## Ba<sub>2</sub>ZrTiO<sub>6</sub> (#25), (001) in-plane biaxial strain of +3%
DFT-PBE results
average volume per atom: 15 Å³ per atom

## TlInZr<sub>2</sub>O<sub>6</sub> (#38)
DFT-PBE results
average volume per atom: 15 Å³ per atom

## Li<sub>2</sub>HfMoO<sub>6</sub> (#148)
DFT (LDA) results
average volume per atom: 10 Å³ per atom

## TaVO<sub>5</sub> (#107), pressurized to 2 GPa
rev-vdW-DF2 results
average volume per atom: 17 Å³ per atom
experiment: TaVO5 (Pnma) at ambient pressure: volume = 16.19 Å³/atom (diffraction)

## MgZnO<sub>2</sub> (#12), uniaxially strained by +1% along [010]
rigid-ion Morse (force field) results
average volume per atom: 9 Å³ per atom

## NiAs-type MoN (P63/mmc)
DFT (LDA) results
average volume per atom: 10 Å³ per atom
experiment: MoN (P63mc): volume = 10.01 Å³/atom (diffraction)

## WTe<sub>2</sub> (#31)
rVV10 results
average volume per atom: 27 Å³ per atom

## CSi<sub>5</sub> (#157)
PET-OMat-S (machine-learned potential) results
average volume per atom: 16 Å³ per atom

## Ba2TiSnO6 (P4/mmm), -2% biaxial strain in the (001) plane
PET-OMAD-S (machine-learned potential) results
average volume per atom: 13 Å³ per atom

## Sr<sub>3</sub>HfTi<sub>2</sub>O<sub>9</sub> (#123), (100) in-plane biaxial strain of +1%
SevenNet-0 (machine-learned potential) results
average volume per atom: 13 Å³ per atom

## RuFe<sub>2</sub>Pd (#123), pressurized to 4 GPa
MACE-MPA-0 (machine-learned potential) results
average volume per atom: 13 Å³ per atom

## Ir
DFT-PBE results
average volume per atom: 15 Å³ per atom
experiment: volume = 14.15 Å³/atom (diffraction)

## beta-LiPb (Pm-3m)
r2SCAN+rVV10 results
average volume per atom: 22 Å³ per atom
experiment: volume = 21.84 Å³/atom (diffraction)

## t-HfO<sub>2</sub>, (001) in-plane biaxial strain of +1%
rVV10 results
average volume per atom: 12 Å³ per atom
experiment: unstrained HfO2 (P21/c): volume = 11.53 Å³/atom (diffraction)

## LaYIn<sub>2</sub>O<sub>6</sub> (#156), pressurized to 9 GPa
DFT-r2SCAN results
average volume per atom: 13 Å³ per atom

## Al<sub>4</sub>P<sub>3</sub>As (#8), uniaxially strained by -2.4% along [010]
MACE-MPA-0 (machine-learned potential) results
average volume per atom: 21 Å³ per atom